When TiSiC₂ [No. 160] (uniaxial [0001] strain of -1.6%) is calculated with PBEsol, the directionally averaged hole effective mass (harmonic mean) is 1.338 mₑ, the ΔE vs. the undeformed cell is 3.046 meV atom⁻¹ and the stress along the uniaxial loading direction (positive for tension) is -5.219 GPa.
We ran CHGNet 0.3.0 (machine-learned potential) on T2-phase sodium niobate (+2% biaxial strain parallel to (110)) and found that its volume per atom is 13.0 A^3/atom. As measured, unstrained NaNbO3 (Pbcm) has a volume of 11.88 Å³/atom (diffraction).
When nickel metavanadate [No. 2] (uniaxial [001] strain of -1%) is calculated with PBEsol, the distance from V to its farthest first-shell neighbor is 1.983 Å and the mean lateral strain ε_lat is 0.263 %.
When the indium gallium aluminum oxide InGa₂AlO₆ [No. 146] (ordered R3 structure with 50% unlike-atom pairs) is calculated with PBEsol+D3 (remark: doubtful: it includes the strain energy of another functional's geometry), the E_f is -2.19 eV per atom.
We ran SevenNet-l3i5 (machine-learned potential) on lanthanum scandate [No. 156] (remark: without LO-TO splitting) and found that its top zone-centre optical mode is 559 cm^-1.
When NiFe [C2/m] (-0.75% biaxial strain in the (100) plane) is calculated with PBEsol, the electronic density of states near the Fermi level (within about 0.2 eV) is 0.870 states/eV per atom, the Fermi velocity averaged over the Fermi surface is 3.028 10⁵ m/s, the spin polarization P close to the Fermi level is -61.57 % and the highest spin magnetic moment among all atomic sites is 2.645 μ_B. Measurements on unstrained Fe0.5Ni0.5 (alloy, Fm-3m) find an ordered moment of 2.6 μB (for Fe, neutron diffraction and magnetometry).
We ran LDA on Si₂GeO₆ [No. 21] (-2% biaxial strain parallel to (001)) and found that its effective mass of electrons is 0.54 mₑ.
We ran PET-OMAD-S (machine-learned potential) on Zn₂SeTe [No. 156] (-1% biaxial strain parallel to (101̄0)) and found that its volume per atom is 24.9 A^3/atom.
When SnSi11 [Cm] is calculated with PBE, the lattice parameter a is 17.14 Å, the b-axis lattice constant is 3.933 Å, the c lattice constant is 7.874 Å, the ρ_calc is 2.749 g/cm^3, the average distance from each atom to its closest neighbor is 2.380 Å and the conventional unit-cell parameter β is 103.3 °.
We ran PBE on FeS2 [Pnnm] (on the lattice of FeSe2) and found that its bulk modulus is 43 GPa. Experimentally, FeS2 (Pnnm) has a bulk modulus of 146.5 GPa (powder, high-pressure X-ray diffraction).
We ran LDA on Ga6P4SbAs [Pm] and found that its directionally averaged hole effective mass (harmonic mean) is 0.142 mₑ.
When hexagonal sodium antimonide is calculated with PBEsol (remark: without LO-TO splitting), the top zone-centre optical mode is 197 cm^-1.